C2H6N4S2 in C2/c was studied in G0W0 with the Bethe-Salpeter equation (from r2SCAN), where its energy of the lowest direct exciton by G0W0 and the Bethe-Salpeter equation equals 4.28 eV and its calculated binding energy of the exciton that the optical gap counts equals 1.88 eV.

The (110) facet of Tl2Cu2GeTe4 in Ibam was studied in r²SCAN, where its surface energy equals 0.17 J/m2.

The (001) surface of NaCuTe in P4/nmm was studied in r²SCAN, where its ionization potential equals 2.89 eV.

DyZnGa in P63/mmc was studied in the Hubbard-I limit (on PBEsol, with multiplets scaled to measurement), where its f ion's valence in the Hubbard-I limit equals 3 and its energy to bring an electron from the filled bands into the f shell, in the Hubbard-I limit equals 2.3 eV.

Within r²SCAN, α′-Ga2S3 in Cc is found to have a volume of 22.0 Å³/atom. Experiment gives it a volume of 21.34 Å³/atom (294 K, diffraction).

Within HSE06, TlBS2 in R-3m is found to have a calculated least direct gap of 2.61 eV.

Bi24InGa7O48 in Cm was studied in r2SCANh, where its calculated band gap with spin-orbit coupling equals 3.05 eV and its density equals 8.52 g/cm³.

Within r²SCAN, Y5AuTe4 in P-1 is found to have a volume of 29.2 Å³/atom.

Within r²SCAN, Ag8Al8PoS15 in C2 (remark: with spin-orbit coupling) is found to have an energy above competing phases of 36 meV/atom.

Within r²SCAN, Cu2ZnSnTe2Se2 in C2 is found to have a magnetic moment of 0.00 μB/atom.

Within r2SCAN+rVV10, K2S in P63/mmc is found to have a formation energy of -1.23 eV/atom. In experiments on K2S (Fm-3m), the formation enthalpy is -380.6 kJ/mol (powder, 298.15 K, National Bureau of Standards selected value from evaluated thermochemical measurements).

Within DD-r2SCANH with spin-orbit coupling, ordered Cd0.6Zn0.4Te0.2S0.8 in Imm2 is found to have an excess of the least direct gap over the band gap by DD-r2SCANH of 0.00 eV.

The (111) facet of Sc-Au-Sn compound Sc2Au2Sn in P4/mbm was studied in r²SCAN, where its work function equals 3.82 eV.

nickel tin sulfide (NiSnS) in Pca21 was studied in r2SCAN+rVV10, where its calculated band gap equals 0.00 eV.

the Co-Cd compound Co4Cd in I4/m was studied in r²SCAN, where its largest atomic moment equals 2.02 μB, its magnetisation equals 1.40 T, its size of the spin polarisation at Fermi level equals 65 % and its lead of parallel spins over the best other order equals 68 meV per magnetic atom.

Within HSE06, SbO(PO4) in C2/c is found to have a volume of 12.5 Å³/atom. When it is measured, the volume is 12.35 Å³/atom (diffraction).